GGA-PBE predicts that Si2CGe (Cm) (+3% strain applied along the [100] axis) has a maximum first-shell bond length around silicon of 2.469 Å and a mean lateral strain ε_lat of -0.620 %.
DFT-LDA predicts that NaScF4 (R-3m) (remark: doubtful) has a directionally averaged hole effective mass (harmonic mean) of 2.389 m_e.
GGA-PBEsol predicts that CSi2 (Imma) has an atomic volume of 12.1 A^3/atom.
GGA-PBE gives InSc3N4 (P-43m) (-0.5% equibiaxial strain in (111)) a theoretical VBM–CBM gap of 2.18 eV.
In experiments on AlCu3 (phase not stated), the formation enthalpy is -16.8 kcal/mol (298 K). GGA-PBEsol predicts that AlCu3 (P63/mmc) has a ΔEf of -0.20 eV atom⁻¹.
PW91 predicts that TiZrBa2O6 (P4/mmm) (pressure: 6 GPa) (remark: doubtful) has an electron effective mass m* of 0.69 m_e.
GGA-PBE gives Al2GaYO6 (R32) (+2% equibiaxial strain in (0001)) a theoretical smallest direct gap of 2.443 eV.
PET-MAD-S 1.6 (machine-learned potential) predicts that AlGa5N4As2 (P3m1) has an atomic volume of 14.5 A^3/atom.
GGA-PBE predicts that CaMgRb2F6 (Fm-3m) (+0.5% uniaxial strain along [001]) has a D_calc of 3.614 g/cc, a mean nearest-neighbour distance of 2.264 Å, a minimum first-shell distance around F of 2.036 Å, a maximum first-shell bond length around fluorine of 2.281 Å and a mean lateral strain ε_lat of -0.109 %.
rigid-ion Morse (force field) predicts that 2H-copper aluminum oxide (uniaxial strain ∥ [0001]: -4.5%, transverse dimensions constant) has a strain energy Es of 56.50 meV atom⁻¹ and an axial stress under uniaxial loading (tensile positive) of -43.90 GPa.
GGA-PBE gives PdPtSbCd (P3m1) an atomic volume of 20.8 A^3/atom.
Experimentally, BN (hexagonal (h-BN), P63/mmc) has a smallest direct gap of 6.45 eV (film, doped, 300 K, photocurrent excitation spectroscopy). GLLB-SC predicts that boron nitride (BN) (P63/mmc) ((0001) plane strained biaxially by +1%, remaining dimensions unchanged) has a theoretical smallest direct gap of 6.409 eV.
r2SCAN meta-GGA gives Pb2ScNbO6 (P4/mmm) (on the lattice of Ca2ScNbO6) (remark: doubtful) a directionally averaged hole effective mass (harmonic mean) of 0.475 m_e.
vdW-DF-C09 predicts that a nanosheet of In2SbF (remark: doubtful) has a directionally averaged hole effective mass (harmonic mean) of 0.087 m_e.
SCAN gives Ru8Nb4TaTi3 (P4mm) (+1% equibiaxial strain in (100)) a DOS near EF (about ±0.4 eV) of 0.699 states/eV per atom.
r2SCAN meta-GGA predicts that In2PSb (P3m1) has a D_calc of 5.241 g/cc, a mean nearest-neighbour distance of 2.635 Å, a cell length a of 4.390 Å, a c-axis lattice parameter of 7.258 Å and an average P-site bond length (4 nearest neighbors) of 2.625 Å.